First-principles data

zircon-type YAsO4 (I4_1/amd, no. 141), uniaxial strain ε = +0.8% along [100]
functional: PET-MAD-S 1.6+D3(BJ) (machine-learned potential)
volume: 13.1 Å^3/atom
observed: unstrained YAsO4 (I41/amd): volume 12.40 Å³/atom (diffraction)

titanium iridium nickel silicide TiIr2NiSi4 (Pm, no. 6)
functional: PET-OMat-S (machine-learned potential)
bulk modulus: 137 GPa